Computed values

[DFT-r2SCAN] tetragonal Cu₂CdSiS₄ (I4̄2m), at 300 kelvin: median mean free path of heat carriers = 130 nm, median v_g (heat carriers) = 2.6 km/s, median relaxation time of heat-carrying phonons = 46 ps
[r2SCAN+U and HSE06] Ca3Mn2O6 (I4/mmm): ν of the strongest IR band = 643 cm⁻¹, integrated intensity of the strongest infrared absorption band = 4657 km/mol, total IR intensity = 10830 km/mol, maximum polar-mode LO frequency ω_LO = 822 cm⁻¹
[r2SCAN+rVV10] tetragonal NpOI (P4/nmm): volume per atom = 24.7 A^3/atom [experiment: volume 25.14 Å³/atom (diffraction)]
[r2SCAN+U and HSE06] BaCo(SO4)2 (P-1): ν of the strongest IR band = 1064 cm⁻¹, integrated intensity of the strongest infrared absorption band = 2037 km/mol, total IR intensity = 7523 km/mol, maximum polar-mode LO frequency ω_LO = 1276 cm⁻¹
[DFT-r2SCAN] orthorhombic CuZnPdO₄ (Imma), at 300 kelvin: median mean free path of heat carriers = 160 nm, median v_g (heat carriers) = 3.0 km/s, median relaxation time of heat-carrying phonons = 43 ps
[DFT-r2SCAN] monoclinic Ag₂NiCr₂Se₆ (C2/m) (remark: without LO-TO splitting): highest optical phonon frequency at Γ = 282 cm⁻¹
[DFT-HSE06] LaRhTe (F-43m): electronic dielectric constant = 13.0, refractive index = 3.61, birefringence Δn = 0.000, sub-bandgap reflectance = 0.320, electronic polarisability = 14.4 Å³ per formula unit
[HSE06+SOC] BeZnSi2P4 (I-4), holes: thermoelectric power at 900 K and a carrier density of 1e+18 cm⁻³ = 709 μV/K, thermoelectric power at 900 K and a carrier density of 1e+19 cm⁻³ = 511 μV/K, thermoelectric power at 900 K and a carrier density of 1e+20 cm⁻³ = 315 μV/K, thermoelectric power at 900 K and a carrier density of 1e+21 cm⁻³ = 138 μV/K
[DFT-r2SCAN] monoclinic Ca₂Ag₃TaO₆ (C2/m): electronic dielectric constant = 4.89, ε_ionic = 5.65, refractive index = 2.21, birefringence Δn = 0.041, sub-bandgap reflectance = 0.142, electronic polarisability = 24.7 Å³ per formula unit
[r2SCAN+U] orthorhombic BaV₁₀O₁₅ (Cmce), Ba 3d5/2 core level: binding energy relative to the valence band maximum = 778.93 eV
[r2SCAN+rVV10 and r2SCAN] orthorhombic La₃AsS₆ (Cmc2₁): mean LO phonon frequency ω_LO = 35 meV
[DFT-r2SCAN] Al2GeS (I-42d), at 600 K: phonon frequency below which 50% of the heat is carried = 54 cm⁻¹, phonon frequency below which 90% of the heat is carried = 134 cm⁻¹